Simulation summary

crystal	symmetry	case	method	remark	result	expt.
Ba2ZrTiO6	P4/mmm	+2.4% uniaxial strain along [100], other dimensions held	rigid-ion Morse (force field)	-	strain energy 7.289 meV/atom; applied uniaxial stress (σ > 0 for tension) 6.883 GPa	-
β-quartz GeO2	P6222	-	CHGNet 0.3.0 (machine-learned potential)	without LO-TO splitting	highest phonon wavenumber at q = 0 (without LO–TO splitting) 889 1/cm	GeO2 (rutile-type, P42/mnm): highest zone-centre phonon = 873 cm⁻¹ (300 K, micro-Raman spectroscopy)